DFT results

With PBEsol, we obtain for orthorhombic Sb2TiScO6 [Pmm2] a ΔH_f of -2.22 eV atom⁻¹.
Calculations on Mg2CdZnTe4 [Pm] with PET-OMat-S (machine-learned potential) yield a V/N of 33.7 A^3/atom.
Calculations on Mg3BiPAs2 [P-6m2] with r2SCAN yield a V/N of 29.5 A^3/atom.
Calculations on CdZnS2 [P3m1] (+1% biaxial strain in the (0001) plane) with mBJ yield a hole effective mass (harmonic mean over directions) of 0.739 m_0.
With MACE-MPA-0 (machine-learned potential), we obtain for hexagonal HfTiB4 [P6/mmm] (ε = +3.6% along [0001], all other strain components zero) (remark: without LO-TO splitting) a maximum zone-center phonon frequency (no LO-TO splitting) of 772 cm⁻¹.
With PBE+D3(BJ), we obtain for hexagonal MoSeS (molybdenum sulfide selenide) [P-6m2] (+0.75% isotropic strain within the (0001) plane) a computed minimum direct energy gap of 1.353 eV.
With PBEsol, we obtain for LuNi2Si2 [I4/mmm] (-2% biaxial strain in the (001) plane) a lowest q = 0 optical phonon frequency ν_opt (minus sign if imaginary) of 145.0 cm⁻¹.
With HSE06@PBE, we obtain for orthorhombic HfZrO4 (HZO) [Pmmn] (+1.6% isotropic strain within the (001) plane) a computed minimum direct energy gap of 6.049 eV.
Calculations on tetragonal TaNbO4 [P-42_1m] with LAK (remark: doubtful: it includes the strain energy of another functional's geometry) yield a ΔH_f of -2.89 eV atom⁻¹.
Calculations on tetragonal ZrTiCo2Bi2 [P-4m2] with r2SCAN yield a mass per unit volume of 9.913 g/cm^3, an average nearest-neighbor distance ⟨d_NN⟩ of 2.630 Å, an a-axis length of 4.308 Å, a unit-cell edge length c of 6.093 Å and a mean Bi-site bond distance (CN = 4) of 2.638 Å.
Calculations on trigonal YGa2Al3N6 [P3m1] with r2SCAN (remark: doubtful: it includes the strain energy of another functional's geometry) yield a ΔH_f of -1.23 eV atom⁻¹.
With HSEsol, we obtain for zinc-blende gallium(III) arsenide a computed band gap E_g of 0.93 eV. Experimentally, GaAs (F-43m) has a band gap of 1.42 eV (cubic, direct).
Calculations on sidorenkite (Na3MnCPO7) (ε = +1.6% along [010], all other strain components zero) with MACE-MPA-0 (machine-learned potential) yield an E_strained − E_unstrained of 0.885 meV/atom and a tension-positive uniaxial stress of 1.362 GPa.
Calculations on 3C-silicon carbide with PBE yield a bulk modulus K of 212 GPa. In experiments on it, the bulk modulus is 210 GPa (cubic, polycrystal, 293 K).
Calculations on tetragonal Sc2InBN4 [P4/mmm] with PBEsol yield a c33 of 244.4 GPa and a c44 of 65.47 GPa.
Calculations on orthorhombic TaNbSb2 [Imm2] with PET-MAD-S 1.6 (machine-learned potential) yield a ΔH_f of -0.08 eV atom⁻¹.
Calculations on rhombohedral Zn2InAl3O8 [R-3m] with PBEsol yield a V/N of 10.3 A^3/atom.
Calculations on cubic PbBr4 (lead(IV) bromide) [P-43m] (fixed SnBr4 cell) with r2SCAN+D3(BJ) yield an average nearest-neighbor distance ⟨d_NN⟩ of 2.557 Å and a mean Pb-site bond distance (CN = 4) of 2.557 Å.
With PBE, we obtain for α-quartz SiO2 [P3221] (at 3 GPa) a V/N of 12.4 A^3/atom. Experiment gives SiO2 (P3121) at ambient pressure a volume of 12.56 Å³/atom (diffraction).
With PBE, we obtain for rock-salt lithium chloride [Fm-3m] (under uniaxial strain of -1.6% in the [001] direction) an E_strained − E_unstrained of 0.585 meV/atom and a tension-positive uniaxial stress of -0.706 GPa.
Calculations on AlB5N6 [Cm] (+2.4% biaxial strain in the (001) plane, other dimensions held) with LDA yield an average nearest-neighbor distance ⟨d_NN⟩ of 1.583 Å, a shortest B–X distance (X in the first shell) of 1.510 Å and a d_max from B to its first coordination shell of 1.679 Å.
Calculations on rhombohedral CSi3 [R3m] with rVV10 yield a D(E) averaged from about 0.2 eV below to about 0.2 eV above E_F of 0.176 states/eV per atom and a ⟨v_F⟩ of 6.316 10⁵ m/s.
Calculations on monoclinic ZrTi3O8 [Cm] (external pressure of 5 GPa) with GFN1-xTB (tight binding) (remark: doubtful) yield an electron effective mass of 2.83 m_0.
Calculations on a 2D slab of PbSeO3 (lead selenite) (both in-plane lattice constants changed by -1.5%) with PET-OMat-S (machine-learned potential) yield an E_strained − E_unstrained of 1.403 meV/atom and a mean in-plane stress (σ_xx + σ_yy)/2 (negative in compression) of -0.364 N/m.
Calculations on tetragonal NaHgSc2Te4 [P4/mmm] with r2SCAN yield a V/N of 27.5 A^3/atom.
Calculations on Zn3In2O6 [P3m1] with PBE+D3(BJ) yield a V/N of 13.0 A^3/atom.
Calculations on orthorhombic Mo3ReS8 [Imm2] (-1% isotropic strain within the (010) plane) with r2SCAN+D3(BJ) yield an a-axis length of 3.132 Å, a unit cell dimension b of 24.70 Å, a unit-cell edge length c of 5.447 Å, a mass per unit volume of 5.758 g/cm^3, an average nearest-neighbor distance ⟨d_NN⟩ of 2.386 Å and a shortest Mo–X distance (X in the first shell) of 2.393 Å.
Calculations on monoclinic In5AlP6 [Cm] (under uniaxial strain of -1.5% in the [001] direction) with r2SCAN yield a hole effective mass (harmonic mean over directions) of 0.225 m_0, an E_strained − E_unstrained of 1.126 meV/atom and a tension-positive uniaxial stress of -0.944 GPa.
Calculations on tetragonal Sr2RuPbO6 [I4/m] with PBE yield a ΔH_f of -1.76 eV atom⁻¹.
Calculations on diamond-cubic germanium [Fd-3m] with optB88-vdW (remark: without LO-TO splitting) yield a maximum zone-center phonon frequency (no LO-TO splitting) of 264 cm⁻¹. Measurements on it find a highest zone-centre phonon of 300.5 cm⁻¹ (diamond cubic, 300 K, micro-Raman spectroscopy).
Calculations on tetragonal Mg4ZnO5 [I4/m] with PBE+D3(BJ) yield a Hill shear modulus of 112.6 GPa, a Young's modulus (Voigt–Reuss–Hill average) of 272.5 GPa, a c11 of 289.8 GPa, a c12 of 84.04 GPa and a c13 of 95.36 GPa.
Calculations on cubic BiSi3 [Im-3m] (+2% isotropic strain within the (001) plane) with WC yield a V/N of 21.4 A^3/atom.